Calculations on CaMg2N2 (space group P-3m1) with evGW0 yield a theoretical VBM–CBM gap of 3.9 eV. In the lab, CaMg2N2 (P-3m1) shows a band gap of 3.2 eV (trigonal P-3m1, powder, 300 K, diffuse reflectance).

With r2SCAN, we obtain for GdNpTe4 (space group Imm2) an atomic volume of 32 Å³/atom.

Calculations on Tm(SeO3)F (space group P21/c) with the free ion's multiplets yield a free-ion μ_eff of the f ion at 300 K of 7.6 μB.

Calculations on ordered Mg0.75Zn0.25S (space group Pmn21) with r2SCAN yield a shear modulus of 23 GPa and a Young modulus of 62 GPa.

Calculations on the (001) face of ordered Mg0.25Cd0.25Zn0.5Te (space group I-42m) with r2SCAN yield an E_surf of 0.4 J/m².

Calculations on CaCoSi2 (space group P21/m) with r2SCAN with the coupling to phonons yield an electronic specific heat coefficient γ calculated with r2SCAN of 3.68 mJ/(mol K²).

Calculations on CaC4O4 (space group I4/mcm) with r2SCAN yield a net spin moment of 0.0 μB per atom.

With r2SCAN, we obtain for Ti3W2MoB4 (space group Amm2) a formation enthalpy of -0.7 eV per atom.